Simulation summary

Task: estimate the r2SCAN+rVV10 result for a 2D form of MgI₂ (R3̄m, No. 166) (1 layer).
Answer: mh* (harmonic average over directions) 0.612 m_e

Q: What does HSE06 give for Mn replacing Fe in Hf₂Fe₂Zn (P4/mbm, No. 127) (1 in 12) (remark: doubtful: it includes the strain energy of another functional's geometry)?
A: The substitutional energy is 0.85 eV.

Q: What does TASK give for the (100) surface of B3N2P (I-4m2) (6.9 Å film)?
A: The calculated direct gap Eg,dir is 1.531 eV.

Q: What does PBEsol give for Re substituting for Ag in AgAlTe2 (I-42d) (1 in 8) (remark: doubtful)?
A: The substitutional energy is 4.61 eV.

Task: estimate the BEEF-vdW result for a (110)-oriented Cu₂CdSiS₂Se₂ surface (Fmm2, No. 42) (5.5 Å film).
Answer: E_vac − E_VBM 6.03 eV

Task: estimate the r2SCAN result for Al replacing Ga in Ta₄GaTe₄Se₄ (F4̄3m, No. 216) (1 in 4).
Answer: substitutional energy -0.26 eV

Task: estimate the r2SCAN+rVV10 result for a (101̄0)-oriented W₂Co₃Ni₃ surface (R32, No. 155) (9.7 Å film) (remark: doubtful: the cells may be in different spin or electronic states, so their differences needn't come from the stated change).
Answer: DOS near EF (about ±0.2 eV) 0.926 states/eV per atom

Task: estimate the PET-OMat-S (machine-learned potential) result for Si substituting for Sb (6-fold site) in YSb4Te7 (P-3m1) (1 in 12) (remark: doubtful: it includes the strain energy of another functional's geometry).
Answer: substitutional energy 0.55 eV

Task: estimate the r2SCAN result for CaMg₂Tl₄Al₂ (C2/m, No. 12).
Answer: crystal density 7.181 g/cm3, average distance from each atom to its closest neighbor 2.927 Å, a 10.86 Å, lattice parameter b 5.213 Å, c lattice constant 8.831 Å and conventional unit cell angle β 117.4 deg

Q: What does r2SCAN give for Mo2C (Pnnm)?
A: The E_form is -0.17 eV/atom.
Measurements on Mo2C (phase not stated) find a formation enthalpy of -10.9 kcal/mol (298 K).

Task: estimate the optB88-vdW result for a neutral Y interstitial in Y₈CN₃ (R3̄m, No. 166) (48-atom cell, from the pure elements) (remark: doubtful: it includes the strain energy of another functional's geometry).
Answer: energy of formation 3.73 eV

Q: What does HSE06 give for a neutral Pb vacancy (next to 4 Se and 2 Te) in Mg2Pb2Se3Te (P1) (32-atom cell, from the pure elements) (remark: doubtful: it includes the strain energy of another functional's geometry)?
A: The energy of formation is 2.42 eV.

Q: What does HSE06 give for a neutral S vacancy defect (site 2 of 4) in ordered Cd₀.₈Hg₀.₂S₀.₈Se₀.₂ (Cm, No. 8) (30-atom cell)?
A: The mean outward NN displacement Δr around the defect is -0.230 Å and the maximum atomic displacement in the host lattice is 0.562 Å.

Task: estimate the PBEsol result for Sc3NbPd12 (P4/mmm).
Answer: DOS near EF (about ±0.4 eV) 0.454 states/eV per atom

Task: estimate the HSE06 result for rhombohedral Ba₂BiTaO₆.
Answer: calculated maximum gap around the Fermi energy 3.607 eV and calculated E_gap (HOMO-LUMO) 3.607 eV
When Ba2BiTaO6 (R-3) is measured, the band gap is 3.2 eV (film, 40 nm, optical absorption).

Q: What does r2SCAN give for a neutral Ni vacancy defect in Ca₂NiSn₂ (C2/m, No. 12) (30-atom cell)?
A: The DOS near EF (about ±0.4 eV) is 0.511 states/eV per atom.